We ran DFT-r2SCAN on Al7CaMgSr (P-4m2) (under 8 GPa) and found that its lattice constant a is 4.212 Å, its lattice constant c is 22.30 Å, its density is 2.861 g/cm³, its mean distance to the nearest neighbour is 2.681 Å, its shortest distance from Ca to its first shell of neighbours is 3.208 Å and its longest distance from Ca to its first shell of neighbours is 3.531 Å.
When CaFeP2Rh (I-4m2) is calculated with TM, the density of states within about 0.2 eV of the Fermi level is 0.421 states/eV per atom.
When ScInAlN3 (P3m1) (+2.4% uniaxial strain along [0001], other dimensions held) is calculated with DFT-r2SCAN, the electron effective mass is 0.28 electron masses.
When ordered SnS0.5Se1.5 (Pmm2) is calculated with r2SCAN+rVV10, the formation energy is -0.20 eV per atom.
When TlY3 (Pm-3m) (under biaxial strain of +0.75% in the (111) plane) is calculated with DFT-r2SCAN, the lattice constant a is 4.873 Å, the density is 6.759 g/cm³, the mean distance to the nearest neighbour is 3.431 Å, the shortest distance from Y to its first shell of neighbours is 3.431 Å, the longest distance from Y to its first shell of neighbours is 3.461 Å and the strain normal to the (111) plane is -0.520 %.
When ordered Ti0.25Zr0.75Co (Pmmm) is calculated with WC, the density of states within about 0.2 eV of the Fermi level is 1.088 states/eV per atom.
We ran PBEsol+DMFT on S4Sn3Te4Ti (C2) and found that its largest lasting moment of a d shell in the paramagnet is 0.070 μB, its largest instantaneous moment of a d shell is 1.469 μB and its mass enhancement of the quasiparticles is 1.025.
We ran MVS on Au (Fm-3m) (+1.5% biaxial strain in the (111) plane, other dimensions held) and found that its density of states within about 0.2 eV of the Fermi level is 0.263 states/eV per atom and its mean Fermi velocity is 14.71 10⁵ m/s.
When La5Ag4Sn (P4/mmm) (+3.38% shear strain between [110] and [001]) is calculated with DFT-PBEsol, the density of states within about 0.2 eV of the Fermi level is 1.043 states/eV per atom, the energy relative to the unstrained cell is 2.201 meV/atom and the shear stress is 0.795 GPa.
When CuNiYZn (R3m) (under uniaxial strain of -1% in the [11-20] direction) is calculated with DFT-r2SCAN, the calculated band gap is 0.00 eV.
When Cd6SSeTe8Zn4 (P1) (under biaxial strain of +0.5% in the (001) plane) is calculated with DFT-r2SCAN, the lattice constant a is 7.691 Å, the lattice constant b is 8.901 Å, the lattice constant c is 9.883 Å, the density is 5.561 g/cm³, the mean distance to the nearest neighbour is 2.610 Å and the shortest distance from S to its first shell of neighbours is 2.354 Å.
We ran DFT-HSE06 on HgS4Se2Zn5 (P3m1) and found that its volume is 22.0 Å³ per atom.
When Ca2CdO3 (Immm) is calculated with r2SCAN+D3(BJ), the lowest optical phonon at the zone centre (negative if imaginary) is 125.6 cm⁻¹, the mean electronic relative permittivity is 4.056 and the long-wavelength refractive index (mean over directions) is 2.014.
When Li2Nb6O30Ti7 (P3) (under uniaxial strain of -4.5% in the [1-100] direction) is calculated with DFT-HSE06, the mean transverse strain is 1.197 %.
When VZr8 (I4/mmm) (+3% (001) biaxial strain, out-of-plane dimension fixed) is calculated with DFT-r2SCAN, the mean distance to the nearest neighbour is 3.028 Å, the shortest distance from Zr to its first shell of neighbours is 2.937 Å and the longest distance from Zr to its first shell of neighbours is 3.554 Å.
When AuBi3CoCu (P-3m1) (under 3 GPa) is calculated with DFT-PBEsol, the density of states within about 0.4 eV of the Fermi level is 0.618 states/eV per atom.
When Co2Cr (Cm) is calculated with DFT-PBEsol, the magnetic moment is 0.14 μB per atom.
When delafossite CuLaO2 (under biaxial strain of +1.5% in the (11-20) plane) is calculated with r2SCAN0, the calculated band gap is 4.79 eV.
When Ge2Pt2Ru5Si2 (P3m1) (under 10 GPa) is calculated with MS0, the density of states within about 0.4 eV of the Fermi level is 0.610 states/eV per atom.
We ran BEEF-vdW on Ag4Ga (I-42m) and found that its calculated band gap is 0.00 eV.
When Li4OS5Sn2 (Cm) is calculated with DFT-PBEsol (remark: doubtful), the static dielectric constant is 8.9.
We ran rVV10 on C2H8ZnN2O4Te2 (P2_1/c) (under 8 GPa) (remark: doubtful) and found that its hole mass (harmonic mean over directions) is 0.850 m_e.
When ordered CrBr3.5Cl0.5 (Cm) is calculated with r2SCAN+rVV10, the largest spin moment on one atom is 2.827 μB.
When AlCo2PTa2 (I-42d) is calculated with vdW-DF2, the volume is 16.0 Å³ per atom.
We ran DFT-PBEsol on FeMnPtAu5 (Pmm2) and found that its bulk modulus is 171 GPa.
Experiment gives unstrained Pt3Ti (P-3m1) a volume of 14.61 Å³/atom (diffraction). When D024 Pt3Ti (P6_3/mmc) (under biaxial strain of +1% in the (0001) plane) is calculated with MEAM (force field), the volume is 15.5 Å³ per atom.
When Cd2GeP4Pb (I-4) is calculated with SevenNet-0 (machine-learned potential), the shear modulus (Hill average) is 12.98 GPa, the Young's modulus (Hill average) is 35.74 GPa, the elastic constant C11 is 59.52 GPa, the elastic constant C12 is 42.04 GPa, the elastic constant C13 is 43.04 GPa and the elastic constant C33 is 61.08 GPa.
When Cr2InMo3V6 (Immm) (under 9 GPa) is calculated with DFT-PBEsol, the volume is 13.2 Å³ per atom.
When ordered Ni2Ge0.5Si0.5 (P4/mmm) is calculated with DFT-PBEsol, the formation energy is -0.31 eV per atom.
We ran DFT-PBEsol on FeNi9Ti2 (P4/mmm) and found that its volume is 11.1 Å³ per atom.
We ran DFT-PBEsol on Bi2N2Pb3Sr3 (P-3m1) (under 2 GPa) and found that its calculated band gap is 0.00 eV.
When C20H10N2 (P-1) (under 1.5 GPa) is calculated with rVV10, the electron effective mass is 2.47 electron masses.